Simulation summary

According to DFT-PBEsol, yttrium chromite (space group Pnma, orthorhombic) (sheared by +3.6% between the [100] and [001] axes) (remark: not the ground state) has a largest single-site spin moment (m_max) of 2.309 μB, a total energy per atom referenced to zero strain of 5.164 meV per atom and a stress in shear of 4.264 GPa. In experiments on unstrained YCrO3 (orthorhombic perovskite, Pnma), the ordered moment is 2.45 μB (for Cr, 12 K, neutron powder diffraction). According to PBE+U, CoNi3O4 (space group P2/m, monoclinic) ([100] axis strained uniaxially by -0.75%) has a largest single-site spin moment (m_max) of 2.597 μB. At the DFT (r2SCAN) level, Sn2FeWO6 (space group C2/m, monoclinic) shows a largest single-site spin moment (m_max) of 3.670 μB. According to r2SCAN0, KTlCr2F6 (space group Fm-3m, cubic) (+3% (001) biaxial strain) has a largest single-site spin moment (m_max) of 3.789 μB.